First-principles data

PBE+D3(BJ) predicts that SbNbAs2F2 (P-6m2) has an E_f of -0.8 eV per atom. DFT-PBEsol predicts that SrCu2Ge2 (I4/mmm) has a mass density of 6.633 g/cm³, an average distance from each atom to its closest neighbor of 2.609 Å, a lattice parameter a of 4.219 Å, a c-axis length of 10.12 Å and a Sr-site bond length averaged over the 16 nearest neighbours of 3.272 Å. As measured, SrCu2Ge2 (I4/mmm) has a = 4.28, c = 10.31 Å. rVV10 predicts that Pb2V2Te5 (P-3m1) has a mass density of 7.005 g/cm³, an average distance from each atom to its closest neighbor of 2.962 Å, a lattice parameter a of 4.267 Å, a c-axis length of 17.35 Å and a Pb-site bond length averaged over the 6 nearest neighbours of 3.250 Å. DFT-PBEsol gives TlSe (P63/mmc) (+1% biaxial strain in the (0001) plane) a calculated VBM–CBM gap of 0.0 eV. In the lab, unstrained TlSe (I4/mcm) shows a band gap of 0.74 eV (298 K). DFT (r2SCAN) predicts that KAg2PS4 (I-42m) has an atomic volume of 23 Å^3/atom. In experiments on it, the volume is 22.56 Å³/atom (diffraction). PET-OMat-S (machine-learned potential) gives tetragonal WSi2 (I4/mmm) (+1% uniaxial strain along [001]) (remark: without LO-TO splitting) a highest phonon wavenumber at q = 0 (without LO–TO splitting) of 421 cm^-1. Measurements on WSi2 (I4/mmm) find a highest zone-centre phonon of 450 cm⁻¹ (film, Raman scattering). PET-OMAD-S (machine-learned potential) gives AgBS2 (R3m) a lowest Γ-point phonon frequency excluding acoustic modes (imaginary reported as negative) of 58.69 cm^-1. PET-OMat-S (machine-learned potential) gives LaFeCrO4 (R3m) a C44 of 57.76 GPa. DFT-PBEsol gives MgCdZn2S4 (P3m1) ((0001) in-plane biaxial strain of -0.5%) a lowest Γ-point phonon frequency excluding acoustic modes (imaginary reported as negative) of 37.95 cm^-1, an average high-frequency dielectric constant of 5.536 and a static refractive index n(0) averaged over directions of 2.353. DFT-PBEsol gives zircon LuVO4 an E_f of -3.1 eV per atom. DFT-PBEsol gives GeSi2N4 (Pm) (P = 4.5 GPa) an electron effective mass m* of 0.43 m_e. DFT-PBEsol gives CuZn2GaS4 (I-42m) (under uniaxial strain of +1.5% in the [001] direction, other dimensions fixed) (remark: doubtful) an average high-frequency dielectric constant of 7.235 and a static refractive index n(0) averaged over directions of 2.690.